First-principles data

* monoclinic NbZrTi₂Si₄ (Pm): LDA density of states within about 0.4 eV of the Fermi level 0.438 states/eV per atom
* orthorhombic titanium monosilicide (TiSi) (Cmmm), (100) face, 7.2 Å thin film: r2SCAN+rVV10 (remark: doubtful: it includes the strain energy of another functional's geometry) surface energy 1.79 J/m²
* orthorhombic Ta₂NbSi₆ (C222), (001) face, 19.7 Å thin film: r²SCAN calculated band gap 0.00 eV
* tetragonal aluminum vanadate (AlVO₄) (I4̄m2), (100) face, 3.7 Å thin film: PBE electron affinity 5.00 eV
* monoclinic ordered NiGe₀.₅Si₀.₅ (P2₁), (001) face, 9.2 Å thin film: PBEsol work function 4.62 eV
* tetragonal HfZrCu (I4mm), (100) face, 4.7 Å thin film: PBE (remark: doubtful: it includes the strain energy of another functional's geometry) surface energy 2.12 J/m²
* rhombohedral ordered Al₀.₅Ga₀.₅F₃ (R3̄): rVV10 energy of mixing from GaF3 and AlF3 in the R-3c structure 5.951 meV/atom
* rock salt lead selenide, (001) face, 9.2 Å thin film: WC (remark: doubtful: it includes the strain energy of another functional's geometry) surface energy 0.29 J/m²
* CsLiBrCl (P4/nmm): revPBE+D3(BJ) (remark: doubtful) hole mass (harmonic mean over directions) 0.879 m_e
* trigonal Al₂BAs₃ (P3m1), (112̄0) face, 9.5 Å thin film: PBE calculated band gap 0.55 eV
* orthorhombic ordered GaP₀.₂₅As₀.₇₅ (Pmm2), neutral As vacancy (V_As) (site 2 of 2), 32 atoms per supercell: PBEsol mean outward shift of the defect site's first shell of neighbours -0.211 Å, largest shift of a host atom 0.508 Å
* tetragonal zinc aluminate (ZnAl₂O₄) (I4₁/amd), In at the Zn position (In_Zn), 1 out of 4: HSE06 calculated widest gap near the Fermi level 4.407 eV, calculated gap between filled and empty levels 0.000 eV
* orthorhombic WMnCo₂P₂ (Pmn2₁): SevenNet-l3i5 (machine-learned potential) volume 11.8 Å³ per atom
* β-cristobalite silica (I4̄2d), (110) face, 5.3 Å thin film: PBEsol mean distance to the nearest neighbour 1.629 Å, distance between the film's outermost nuclei 2.064 Å, shortest distance between two atoms 1.617 Å
* hexagonal hafnium nitride (HfN) (P6₃/mmc), (101̄0) face, 8.2 Å thin film: PBE mean distance to the nearest neighbour 2.216 Å, distance between the film's outermost nuclei 6.830 Å, shortest distance between two atoms 2.180 Å
* Bi₃SbSe₃Te₃, 2D slab: PBE (remark: doubtful) ionization potential 5.66 eV
* hexagonal LaHg₂ (P6/mmm): PBEsol density of states within about 0.2 eV of the Fermi level 0.685 states/eV per atom, mean Fermi velocity 5.563 10⁵ m/s
* rock salt rubidium chloride (Fm3̄m), (001) face, 6.7 Å thin film: r²SCAN electron affinity 0.79 eV [experiment: RbCl (Fm-3m): electron affinity = 0.5 eV (film, photoelectric yield with synchrotron radiation)]
* orthorhombic FeCo₂Pt (Pmmm), neutral antisite Fe on the Pt sublattice (Fe_Pt), 32-atom simulation cell, with respect to the elemental phases: r2SCAN+rVV10 (remark: doubtful: it includes the strain energy of another functional's geometry) formation energy 0.20 eV
* tetragonal ScTaFeCo (P4mm), (110) face, 6.5 Å thin film: r²SCAN density of states within about 0.2 eV of the Fermi level 0.717 states/eV per atom, largest spin moment on one atom 2.110 μB
* Pt2Mo-type VNi2 (Immm), (001) surface, 7.5 Å film: r²SCAN (remark: doubtful: it includes the strain energy of another functional's geometry) surface energy 2.98 J/m²
* silicon-II: PBE density of states within about 0.4 eV of the Fermi level 0.357 states/eV per atom
* MgO, (001) film, about 8 Å thick, with Zn for the outermost Mg: revTPSS ionization potential 4.90 eV
* Sn5SeTe4 (R-3m), (11-20) surface, 6.6 Å film: PBEsol surface energy 0.49 J/m²